Calculations on a substitutional C impurity at the N site (CN) (next to 3 Ga and 1 In) in ordered In0.5Ga1.5NAs in R3m, No. 160 (1 in 8) with DFT (PBEsol) (remark: doubtful) yield a substitution energy of 1.0 eV.
With DFT (r2SCAN), we obtain for a substitutional Lu impurity at the Sc site (LuSc) in La3Sc2Ge3 in P6_3/mcm, No. 193 (1 in 8) a lattice constant a of 8.731 Å, a lattice constant c of 6.377 Å, a mean distance from the doped site to its 8 nearest neighbours of 3.171 Å and a change in volume per atom of 0.591 %.
Calculations on AlGaTe5 in I-4 with DFT (PBEsol) yield a bulk modulus of 22 GPa.
With DFT (PBEsol), we obtain for BaZnO2 in Pna2_1, No. 33 a volume of 17 Å³/atom. When BaZnO2 (P3121) is measured, the volume is 17.00 Å³/atom (diffraction).
With HSEsol, we obtain for BeCd3Te4 in I-42m a computed band gap of 1.9 eV.
Calculations on a substitutional Sn impurity at the Mo site (SnMo) in 2H-MoTe2 in P6_3/mmc, No. 194 (1 in 8) with hybrid DFT (HSE06) yield a computed gap between filled and empty levels of 0.000 eV, a net spin moment of the cell of 0.000 μB and a largest spin moment on one atom of 0.000 μB.
Calculations on a (10-10)-oriented surface of Zn3S2Te in P6_3mc, No. 186 (10.3 Å film) with hybrid DFT (HSE06) yield a computed band gap of 1.3 eV.
Calculations on a substitutional Br impurity at the O site (BrO) (next to 1 Ti) in K2NiF4-type Sr2TiO4 (1 in 20) with DFT (r2SCAN) yield a lattice constant a of 3.922 Å, a lattice constant c of 12.91 Å, a mean distance from the doped site to its nearest neighbour of 2.688 Å and a change in volume per atom of 4.370 %.
With SevenNet-0 (machine-learned potential), we obtain for a substitutional Sb impurity at the Si site (SbSi) in Ti6Ge2Si in P31m, No. 157 (1 in 6) a substitution energy of 1.1 eV.
With OFR2, we obtain for ScLaSe3 in P21/m (remark: doubtful: it includes the strain energy of another functional's geometry) a formation energy of -1.9 eV/atom.
With r2SCAN+D3(BJ), we obtain for a substitutional Ag dopant (AgMo) in Mo (1 in 32) a density of states within about 0.4 eV of the Fermi level of 0.614 states/eV per atom.
Calculations on a substitutional Fe impurity at the Mo site (FeMo) in Mo3Al2C in P4_132, No. 213 (1 in 12) with DFT (r2SCAN) yield a density of states within about 0.4 eV of the Fermi level of 0.574 states/eV per atom, a spin polarisation near the Fermi level of -3.41 %, a net spin moment of the cell of 3.304 μB and a largest spin moment on one atom of 2.690 μB.
With DFT-LDA, we obtain for the (100) surface of BeZnSe2 in Pmn21 (9.5 Å film) a computed band gap of 2.4 eV.
With r2SCAN+SOC, we obtain for Ca2IrZn6 in P-3m1, No. 164 a volume of 18 Å³/atom.
Calculations on In2GaBSb4 in Pmm2, No. 25 with r2SCAN-L yield a density of states within about 0.4 eV of the Fermi level of 0.071 states/eV per atom.
With rVV10, we obtain for a sheet of Hf2Zr2SnS10 in C2/m, No. 12 (2 layers) an ionization energy of 6.6 eV.
Calculations on Ba2MgF6 in I4/mmm with SevenNet-0 (machine-learned potential) yield a lowest optical phonon at the zone centre (negative if imaginary) of 63.24 cm⁻¹.
With DFT (PBEsol), we obtain for a (101) film of TaAl6 (about 8 Å thick ({771} on the underlying cubic axes)) a work function of 4.0 eV.
With hybrid DFT (HSE06), we obtain for C substituting for O (site 1 of 3) in B-V2O5 in C2/c (5% C) a computed widest gap near the Fermi level of 1.475 eV, a computed gap between filled and empty levels of 1.475 eV, a net spin moment of the cell of 2 μB and a largest spin moment on one atom of 0.805 μB. In experiments on undoped V2O5 (layered bulk V2O5, Pmmn), the optical gap is 2.35 eV (optical measurement from earlier literature).
Calculations on a neutral Ga-on-Rh antisite in LiRh4GaO8 in F-43m (56-atom cell) with hybrid DFT (HSE06) yield a computed widest gap near the Fermi level of 2.650 eV and a computed gap between filled and empty levels of 2.650 eV.
With TASK, we obtain for a sheet of WReSe4 a work function of 4.1 eV.
Calculations on a (10-11)-oriented surface of YNi6Ge6 in P6/mmm, No. 191 (11.5 Å film) with DFT (PBEsol) yield a surface energy of 1.4 J/m2.
With DFT (PBEsol), we obtain for a (010)-oriented surface of Te in P2_12_12_1, No. 19 (4.2 Å film) an ionization energy of 4.8 eV. Experiment gives Te (P3121) an ionisation energy of 4.9 eV (photoemission threshold).
With DFT-LDA, we obtain for a (101)-oriented surface of ZrV2Ga4 in I4/mmm, No. 139 (4.0 Å film) a work function of 4.8 eV.
With hybrid DFT (HSE06), we obtain for a (100)-oriented surface of Cd2HgS2Te in I-4m2, No. 119 (10.8 Å film) a computed band gap of 1.5 eV.
With DFT (r2SCAN), we obtain for a neutral C monovacancy (VC) (site 3 of 4) in ordered Hf2.5Zr0.5C2N in P3m1, No. 156 (48-atom cell, from the pure elements) a formation energy of 2.0 eV.
With LDA+U, we obtain for the (100) surface of SrCaTi2O6 in I-42m (10.8 Å film) an electron affinity of 3.6 eV.
With DFT (r2SCAN), we obtain for a (11-20)-oriented surface of Co2Cu5 in R-3m, No. 166 (3.7 Å film) a mean distance to the nearest neighbour of 2.389 Å, a distance between the film's outermost nuclei of 2.426 Å and a shortest distance between two atoms of 2.193 Å.
With DFT (r2SCAN), we obtain for SrPdGa in P-62m a density of states within about 0.4 eV of the Fermi level of 0.491 states/eV per atom.
Calculations on a substitutional Hf impurity at the Ta site (HfTa) in A15 Ta3Au in Pm-3n, No. 223 (1 in 24) with r2SCAN+SOC (remark: doubtful: the average over energy may be far from the value at the Fermi level itself, and can even change the other way) yield a density of states within about 0.4 eV of the Fermi level of 0.997 states/eV per atom.
With revTPSS, we obtain for a neutral Ge-on-Au antisite defect (GeAu) in CaAuZn2Ge in I4mm, No. 107 (25-atom cell, from the pure elements) (remark: doubtful: it includes the strain energy of another functional's geometry) a formation energy of 0.2 eV.
With r2SCAN+D4, we obtain for a substitutional P impurity at the S site (PS) (site 3 of 4) in ordered ZnS0.5Se0.375Te0.125 in P3m1, No. 156 (1 in 12) (remark: doubtful: it includes the strain energy of another functional's geometry) a substitution energy of 2.5 eV.